Experimentally, BInO3 (R-3c) has a volume of 10.36 Å³/atom (296 K, diffraction).
Task: estimate the GGA-PBEsol result for calcite-type BInO3.
Answer: average volume per atom 10.5 Å^3/atom

Q: What does SevenNet-l3i5 (machine-learned potential) give for SrEuSi4 (I-4m2)?
A: The average volume per atom is 21.9 Å^3/atom.

Q: What does PET-OMat-S (machine-learned potential) give for NbW2CrAsP (Pm) (2 + 2 superlattice)?
A: The average volume per atom is 15.2 Å^3/atom.

Q: What does PET-OMAD-S (machine-learned potential) give for ordered ScVAl0.5Ga0.5As (P21, #4) (2/2 superlattice)?
A: The average volume per atom is 16.2 Å^3/atom.

When GdN (Fm-3m) is measured, the volume is 15.62 Å³/atom (diffraction).
Task: estimate the PET-OMat-S (machine-learned potential) result for GdN (Fm-3m, #225).
Answer: average volume per atom 15.5 Å^3/atom

Q: What does GGA-PBEsol give for Cu2OS (P-4m2, #115)?
A: The average volume per atom is 13.6 Å^3/atom.

Task: estimate the GGA-PBEsol result for ordered Mg0.5Zn0.25Cd0.25Te (P-4m2, #115) (2/2 superlattice).
Answer: average volume per atom 32.2 Å^3/atom

Q: What does PET-OMAD-S (machine-learned potential) give for ScSi2V (Pmn21, #31)?
A: The average volume per atom is 15.0 Å^3/atom.

Task: estimate the LAK result for LiMg (P-3m1, #164) (4/4 superlattice).
Answer: average volume per atom 21.6 Å^3/atom

Task: estimate the PBE+D3(BJ) result for ordered Mg0.5Cd0.5GeAs2 (I-4, #82) (1/1 superlattice).
Answer: average volume per atom 25.1 Å^3/atom

Task: estimate the GGA-PBEsol result for ordered Mg0.5Cd0.25Zn0.25Se0.5S0.5 (Cm, #8) (4/4 superlattice).
Answer: average volume per atom 19.0 Å^3/atom

Experiment gives YAlSi (Cmcm) a volume of 19.57 Å³/atom (diffraction).
Task: estimate the DFT-LDA result for YAlSi (Cmcm).
Answer: average volume per atom 18.6 Å^3/atom

In the lab, AlAs (F-43m) shows a volume of 22.67 Å³/atom (diffraction).
Q: What does GGA-PBEsol give for zinc-blende AlAs?
A: The average volume per atom is 23.4 Å^3/atom.

In the lab, BaBrF (P4/nmm) shows a volume of 25.20 Å³/atom (diffraction).
Q: What does revPBE give for matlockite-type BaBrF?
A: The average volume per atom is 27.7 Å^3/atom.

Task: estimate the PBE+D3(BJ) result for Mo2S2TeSe (P3m1) (2 + 2 superlattice).
Answer: average volume per atom 19.3 Å^3/atom

Q: What does GGA-PBEsol give for ordered Zn0.5Cd0.5Te (P-4m2, #115)?
A: The average volume per atom is 31.0 Å^3/atom.

Q: What does GGA-PBEsol give for ordered Zn0.5Hg0.5S (Pmn21, #31)?
A: The average volume per atom is 22.1 Å^3/atom.

Task: estimate the MACE-MPA-0 (machine-learned potential) result for CoCuAs4 (P-1).
Answer: average volume per atom 17.8 Å^3/atom

Q: What does MEAM (force field) give for Co2FeMn (P4/mmm, #123)?
A: The average volume per atom is 11.4 Å^3/atom.

Experimentally, Nb3Sn (Pm-3n) has a volume of 18.33 Å³/atom (diffraction).
Q: What does GGA-PBEsol give for A15 Nb3Sn?
A: The average volume per atom is 18.1 Å^3/atom.

Q: What does GGA-PBE give for BiSb (P21/m) (4 + 4 superlattice)?
A: The average volume per atom is 34.5 Å^3/atom.

Task: estimate the MACE-MPA-0 (machine-learned potential) result for MoReW6 (Pmmm, #47) (2/2 superlattice).
Answer: average volume per atom 16.1 Å^3/atom

Q: What does MACE-MPA-0 (machine-learned potential) give for Al2LaO6Sb (P4/mmm, #123) (1/1 superlattice)?
A: The average volume per atom is 10.9 Å^3/atom.

Q: What does GGA-PBE give for CoPd (P-6m2, #187)?
A: The average volume per atom is 13.4 Å^3/atom.